[r2SCAN+SOC] rock-salt InN (Fm-3m): theoretical band gap = 0.42 eV; vs measured: InN (P63mc): band gap = 0.7 eV (photoluminescence)
[LDA] ordered MoS0.5Se1.5 (P-3m1, trigonal), P-3m1 atomic arrangement with 20% mixed pairs: theoretical band gap = 0.44 eV
[WC] ordered Ta1.5Nb1.5Pb (R32, rhombohedral), ε_biax = +2.4% in the (0001) plane: theoretical band gap = 0.00 eV
[PBE+D3(BJ)] ordered SnSe0.25Te1.75 (Pm, monoclinic): theoretical band gap = 0.00 eV
[PBE0] K3Cl2Br (P-3m1, trigonal), under biaxial strain of +2% in the (0001) plane, other dimensions fixed: theoretical band gap = 6.40 eV
[GGA-PBE] ordered Zr0.5Ti0.5N (P4/mmm, tetragonal), ε_biax = +1.2% in the (001) plane: theoretical band gap = 0.00 eV
[r²SCAN] TiZn2 (Fd-3m, cubic): theoretical band gap = 0.00 eV
[HSE06@PBE] Pb2Bi2Se5 (P-3m1, trigonal): theoretical band gap = 0.79 eV
[GW (G₀W₀@PBE)] tetragonal WO3 (P4/nmm, tetragonal) (remark: doubtful: the k-mesh, or the interpolation on it, may be too coarse): theoretical band gap = 1.08 eV; vs measured: WO3 (P21/c): band gap = 2.7 eV
[HSE] TiNbCrN3 (P-3m1, trigonal), P-3m1 atomic arrangement with 0% mixed pairs: theoretical band gap = 0.00 eV
[rSCAN] TlIn3N4 (P3m1, trigonal): theoretical band gap = 0.00 eV
[SCAN] ordered RuGe0.75Si0.25 (R3, rhombohedral): theoretical band gap = 0.21 eV
[GGA-PBE] Fe2PCl, isolated sheet, ε = +1% along the shortest lattice translation, zero transverse strain: theoretical band gap = 0.00 eV
[LDA+U] Cd2ZnTe3 (I-4m2, tetragonal): theoretical band gap = 0.84 eV
[GGA-PBEsol] InGaPAs (P3m1, trigonal), under biaxial strain of +2.4% in the (0001) plane, other dimensions fixed: theoretical band gap = 0.00 eV
[PBE0] CaZrAg2Pb2 (P-62m, hexagonal), at p = 6 GPa: theoretical band gap = 0.00 eV